Simulation summary

(100) CaPb4S5 surface (Immm, No. 71), 8.3 Å thin film
functional: HSEsol
remark: doubtful: it includes the strain energy of another functional's geometry
surface energy: 0.4 J/m2

(11-20) Mg4Pt2GaGe surface (P-6m2, No. 187), 6.5 Å thin film
functional: HSE
density of states within about 0.2 eV of the Fermi level: 0.341 states/eV per atom

CsCo2Se2 (I4/mmm, No. 139), Br_Se, site fraction 1/10
functional: GGA-PBEsol
density of states within about 0.4 eV of the Fermi level: 0.855 states/eV per atom
spin polarisation near the Fermi level: 13.15 %
net spin moment of the cell: 9.84 μB
largest spin moment on one atom: 1.212 μB

BeCdHg6Se8 (P-42m, No. 111), Hg_i^0, 32 atoms per supercell, pure elements as reference
functional: r²SCAN
remark: doubtful: it includes the strain energy of another functional's geometry
formation energy: 2.0 eV

AlB2-type VB2 (P6/mmm)
functional: rSCAN
density of states within about 0.4 eV of the Fermi level: 0.374 states/eV per atom

Sr2NiH5 (I4mm, No. 107)
functional: DFT-LDA
calculated band gap: 0.0 eV

Zr3C2Sn (P63/mmc, No. 194), V_Zr^0 (3-fold site), 36-atom supercell
functional: r²SCAN
density of states within about 0.4 eV of the Fermi level: 0.268 states/eV per atom

(001) CuTeSe surface (P213, No. 198), 9.4 Å thin film
functional: r²SCAN
mean distance to the nearest neighbour: 2.531 Å
distance between the film's outermost nuclei: 8.318 Å
shortest distance between two atoms: 2.478 Å

NbPt3Ni8 (P3m1), neutral B interstitial, 36-atom cell
functional: GGA-PBEsol
density of states within about 0.4 eV of the Fermi level: 1.278 states/eV per atom
spin polarisation near the Fermi level: -21.58 %
net spin moment of the cell: 7.394 μB
largest spin moment on one atom: 0.463 μB

La6In2O (Fm-3m, No. 225), La_In^0, 36 atoms per supercell, pure elements as reference
functional: r2SCAN+SOC
formation energy: 2.4 eV

(001) Ta2W3 surface (P4/mmm, No. 123), 8.0 Å thin film
functional: optB88-vdW
remark: doubtful: it includes the strain energy of another functional's geometry
surface energy: 4.4 J/m2

Li2BaSiSSe3 (Cm, No. 8)
functional: HSE
calculated widest gap near the Fermi level: 3.001 eV
calculated gap between filled and empty levels: 3.001 eV

SrRh6As4 (P-6m2, No. 187)
functional: rev-vdW-DF2
density of states within about 0.4 eV of the Fermi level: 0.494 states/eV per atom

Fe3Si (Fm-3m)
functional: GGA-PBEsol
density of states within about 0.4 eV of the Fermi level: 0.925 states/eV per atom
spin polarisation near the Fermi level: 19.67 %
shear modulus (Hill average): 111.6 GPa
Young's modulus (Hill average): 287.6 GPa
elastic constant C11: 310.6 GPa
elastic constant C12: 184.8 GPa
experiment: shear modulus = 88 GPa (experimental value quoted from Rausch and Kayser), Young's modulus = 200 GPa (polycrystal, 293 K, flexural resonance), C11 = 232 GPa (single crystal, 293 K, ultrasonic), C12 = 156 GPa (single crystal, 293 K, ultrasonic)

Au2Ga5, (001) slab, thickness: approx. 10 Å, indexing: ordered cell, substitution: Cu for outermost Au
functional: GGA-PBEsol
remark: doubtful
density of states within about 0.2 eV of the Fermi level: 0.292 states/eV per atom

V6MoFe (P4/mmm, No. 123), Fe_V^0 (site 2 of 3), 32 atoms per supercell, pure elements as reference
functional: r2SCAN-L
remark: doubtful: it includes the strain energy of another functional's geometry
formation energy: -0.4 eV

CdIn2GeO6 (R3, No. 146), V_Cd^0, 40 atoms per supercell, pure elements as reference
functional: GGA-PBEsol
formation energy: 4.8 eV

TiMo2Al (F-43m, No. 216)
functional: r²SCAN
density of states within about 0.4 eV of the Fermi level: 0.864 states/eV per atom

ordered GaTe0.5Se0.5 (Pnma, No. 62)
functional: HISS+SOC
calculated smallest direct gap: 1.559 eV
hole mass (harmonic mean over directions): 0.295 m_e
experiment: GaTe0.5Se0.5 (alloy, monoclinic, C2/m): band gap = 1.8 eV (nanostructure, photoluminescence)

CoNi3Cu2 (P4mm)
functional: HSE
calculated band gap: 0.0 eV

Mg2GeO4 (Fd-3m)
functional: PBE0-1/3
calculated widest gap near the Fermi level: 6.825 eV
calculated gap between filled and empty levels: 6.825 eV
experiment: Mg2GeO4 (spinel, Fd-3m): optical gap = 5.1 eV (film, spectroscopic ellipsometry)

Co5Pd3 (I4/mmm, No. 139), Ni_Co (next to 8 Co and 4 Pd), 20% Ni doping
functional: r2SCAN-L
density of states within about 0.4 eV of the Fermi level: 1.019 states/eV per atom
spin polarisation near the Fermi level: -73.52 %
net spin moment of the cell: 9.034 μB
largest spin moment on one atom: 1.877 μB

β-Y2Si2O7 (C2/m, No. 12), Cr_Si, 10% Cr doping
functional: TASK
net spin moment of the cell: 2 μB
largest spin moment on one atom: 1.972 μB

YHBrI (P63mc), sheet, 2 layers
functional: optB88-vdW
remark: doubtful
ionization energy: 6.1 eV

SrGa4O7 (C2/c, No. 15), P_O (site 1 of 4), site fraction 1/14
functional: TASK
remark: doubtful
net spin moment of the cell: 0.500 μB
largest spin moment on one atom: 0.185 μB

B1 SrSe
functional: GGA-PBEsol
mean electronic relative permittivity: 5.413
long-wavelength refractive index (mean over directions): 2.326
birefringence (extraordinary less ordinary index): 0.000
experiment: electronic permittivity = 4.24, refractive index = 2.22 (at 589 nm)

Rb2LiAlH6 (P-3m1, No. 164), O_i^0, 60-atom supercell
functional: r²SCAN
calculated widest gap near the Fermi level: 3.168 eV
calculated gap between filled and empty levels: 3.168 eV

ZrB2 (P-3m1), Y substituting for Zr, 1 in 18
functional: OFR2
density of states within about 0.4 eV of the Fermi level: 0.081 states/eV per atom

IrNi2RuCu2 (C2/m, No. 12)
functional: HSE
volume: 12 Å³/atom

ordered RuCl2.5Br0.5 (Amm2, No. 38), Te_Cl (site 1 of 3), site fraction 1/20
functional: rVV10
density of states within about 0.4 eV of the Fermi level: 0.726 states/eV per atom

RbCrSe2 (R-3m, No. 166)
functional: PET-OMat-S (machine-learned potential)
bulk modulus: 44 GPa

Sc3S2 (R-3c)
functional: GGA-PBEsol
calculated band gap: 0.0 eV